Simulation summary

At the PET-OMat-S (machine-learned potential) level, cubic scandium nitride (remark: without LO-TO splitting) shows a top zone-centre optical mode of 278 cm⁻¹. Experiment gives ScN (Fm-3m) a highest zone-centre phonon of 340.7 cm⁻¹ (film, spectroscopic ellipsometry).
At the EAM (force field) level, orthorhombic Ta5W3 [Cmm2] (remark: without LO-TO splitting) shows a top zone-centre optical mode of 207 cm⁻¹.
At the AM05 level, zinc-blende CdS [F-43m] (+1% uniaxial strain along [111]) (remark: without LO-TO splitting) shows a top zone-centre optical mode of 234 cm⁻¹. Experiment gives CdS (F-43m) a highest zone-centre phonon of 246 cm⁻¹ (film, 4.1 nm, 100 K, in situ resonant Raman).
At the DFT-PBE level, AlAs (aluminum arsenide) (-4.5% (001) biaxial strain) (remark: without LO-TO splitting) shows a top zone-centre optical mode of 371 cm⁻¹. Experiment gives unstrained AlAs (zinc blende, F-43m) a highest zone-centre phonon of 363 cm⁻¹ (Raman).